Simulation summary

Crystal & Symmetry & System & Functional & Remark & Volume [Å^3/atom] & measured \\
\hline
PdNi$_3$Si$_4$ & Pm, no. 6 & +3.6% uniaxial strain along [001] & PET-OMat-S (machine-learned potential) & - & 13.0 & - \\
WNb$_2$ & P$\bar{3}$m1, no. 164 & - & DFT (PBE) & - & 17.3 & - \\
Tl$_4$Ga$_4$S$_3$Se$_5$ & P3m1, no. 156 & -1% biaxial strain in the (0001) plane & PET-MAD-S 1.6+D3(BJ) (machine-learned potential) & - & 26.0 & - \\
HfTaNb$_2$C$_4$ & Cmmm, no. 65 & at 1.5 GPa & DFT (PBE) & - & 11.5 & - \\
ordered Ta$_{0.5}$Nb$_{0.5}$N & P3m1, no. 156 & at 10 GPa & PET-OMat-S (machine-learned potential) & - & 12.8 & - \\
CsCl-type silver bromide & Pm$\bar{3}$m, no. 221 & - & r2SCAN+D3(BJ)+SOC & - & 22.1 & AgBr (Fm-3m): volume = 24.04 Å³/atom (diffraction) \\
InTeI & P2$_1$/c, no. 14 & - & optB88-vdW & - & 37.0 & volume = 38.96 Å³/atom (diffraction) \\
Pb$_2$TiSnO$_6$ & I4mm, no. 107 & - & DFT (r2SCAN) & - & 13.0 & - \\
K$_2$Se$_3$ (potassium triselenide) & Cmc2$_1$, no. 36 & -2% biaxial strain in the (010) plane & CHGNet 0.3.0 (machine-learned potential) & doubtful: it relaxed to a cell whose proportions differ from the given one's by over 8% & 32.7 & unstrained K2Se3 (Cmc21): volume = 30.89 Å³/atom (diffraction) \\
α-tantalum & - & - & DFT (PBE) & - & 18.3 & volume = 18.06 Å³/atom (diffraction) \\
GeSnO2 & P4/nmm & at 8 GPa & rev-vdW-DF2 & - & 13.9 & - \\
Fe3CoPt3Ni5 & Pmm2 & - & EAM (force field) & - & 11.7 & - \\
PtFeCo$_3$Ni$_3$ & P4mm, no. 99 & -1% biaxial strain in the (001) plane & DFT (PBE) & - & 11.6 & - \\
TiTaCo6 & P4/mmm & -2% uniaxial strain along [100] & EAM (force field) & - & 12.4 & - \\
Ba2FeTaO6 & P4/mmm & -4.5% uniaxial strain along [110] & DFT (PBEsol) & not the ground state & 12.9 & - \\
In6P5As & C222 & -1.2% biaxial strain in the (001) plane & SevenNet-0 (machine-learned potential) & - & 26.4 & - \\
NbTiSi$_4$ & C2/m, no. 12 & +0.75% biaxial strain in the (001) plane & DFT (r2SCAN) & - & 14.7 & - \\
GeSiN2O & P21 & +2% biaxial strain in the (100) plane & DFT (PBE) & - & 13.6 & - \\
In$_2$GaAs$_3$ & Imm2, no. 44 & - & PET-OMat-S (machine-learned potential) & - & 27.6 & - \\
Ag2InVO5 & P4mm & - & DFT (PBE) & - & 13.9 & - \\
GeY$_2$S$_4$ & I$\bar{4}$m2, no. 119 & +1.5% uniaxial strain along [001] & MACE-MPA-0 (machine-learned potential) & - & 24.2 & - \\
quartz-type germanium dioxide & - & - & rigid-ion Morse (force field) & - & 16.6 & volume = 13.53 Å³/atom (diffraction) \\
ordered In$_{0.5}$Al$_{0.5}$N & P3m1, no. 156 & -2% biaxial strain in the (11-20) plane & PET-OMat-S (machine-learned potential) & - & 12.9 & - \\
ordered Ge$_{0.5}$Si$_{0.5}$O$_2$ & P6$_3$, no. 173 & at 12 GPa & DFT (r2SCAN) & - & 13.8 & - \\